How well do first-principles methods describe K2SrNiN6O12 (Fm-3)?

### Lattice constant a
| source | value | notes |
|---|---|---|
| r2SCAN | 10.43 Å | calculated |
| expt. | 10.506 Å | diffraction |

### Volume
| source | value | notes |
|---|---|---|
| PBEsol | 12.78 Å³/atom | calculated |
| r²SCAN+U | 13.08 Å³/atom | calculated |
| MACE-MPA-0 (machine-learned potential) | 13.94 Å³/atom | calculated |
| r2SCAN | 12.88 Å³/atom | calculated |
| expt. | 13.18 Å³/atom | diffraction |